Calculated properties

NaAlSbH (P6$_3$mc) by WC -> computed E$_g$^dir 1.971 eV
Hf$_3$SiO$_8$ (Immm) by HSE06 -> computed E$_g$^dir 4.343 eV
BaZrF$_6$ (barium zirconium fluoride) (Fm$\bar{3}$m), constrained to the SrZrF$_6$ lattice by HSE06 -> computed E$_g$^dir 9.443 eV
SrGeNb2O8 (C2/m), -3% biaxial strain in the (001) plane by LDA -> computed E$_g$^dir 4.212 eV
RbCl (R3m) by WC -> computed E$_g$^dir 4.796 eV [experiment: RbCl (NaCl type, Fm-3m): band gap 8.2 eV]
Ba$_2$Ga$_2$O$_5$ (barium gallium oxide) (Imma) by r2SCAN -> computed E$_g$^dir 1.779 eV
SrHfP$_2$O$_8$ (C2/m) by HSE06 -> computed E$_g$^dir 6.630 eV
beta-cristobalite SiO2 (I-42d), +2% uniaxial strain along [110] by mBEEF -> computed E$_g$^dir 6.267 eV [experiment: unstrained SiO2 (P42/mnm): optical gap 8.75 eV (single crystal, 290 K, optical absorption threshold)]
MgCd$_2$Te$_3$ (magnesium cadmium telluride) (Cmc2$_1$) by CAM-B3LYP -> computed E$_g$^dir 4.575 eV
rhombohedral LiNbO$_3$ (R3c), +1.2% strain applied along the [0001] axis by DD-r²SCANH -> computed E$_g$^dir 5.793 eV [experiment: unstrained LiNbO3 (R3c): smallest direct gap 3.9 eV (single crystal, 298 K, direct transition)]
Cs$_3$Rb$_2$CuSb$_2$ (cesium rubidium copper antimonide) (R$\bar{3}$m) by HISS -> computed E$_g$^dir 2.103 eV
Mg$_3$VO$_4$ (magnesium vanadium oxide) (P2/c), (100) in-plane biaxial strain of -1.2% by HSE06 -> computed E$_g$^dir 3.500 eV, maximum site-projected spin moment 2.328 μ_B, strain-induced change in total energy 3.278 meV atom⁻¹, direction-averaged in-plane stress σ$_{ip}$ (positive for tension) -4.718 GPa
Rb4SSe (P4/mmm), on the lattice of K4SSe by LAK -> computed E$_g$^dir 2.480 eV
MgSnN$_2$ (magnesium tin nitride) (I$\bar{4}$2d), +2% strain applied along the [100] axis by DSH -> computed E$_g$^dir 2.398 eV [experiment: unstrained MgSnN2 (alloy, Fm-3m): band gap 2.3 eV]
SbBiTeSe$_2$ (Cm) by ωB97X -> computed E$_g$^dir 4.569 eV [experiment: SbBiTeSe2 (alloy, R-3m): band gap 0.16 eV (300 K, onset of infrared transmittance)]
Sn$_2$HfSiO$_6$ (R3), (0001) in-plane biaxial strain of -2% by sX-LDA -> computed E$_g$^dir 3.746 eV, strain-induced change in total energy 11.43 meV atom⁻¹, direction-averaged in-plane stress σ$_{ip}$ (positive for tension) -6.187 GPa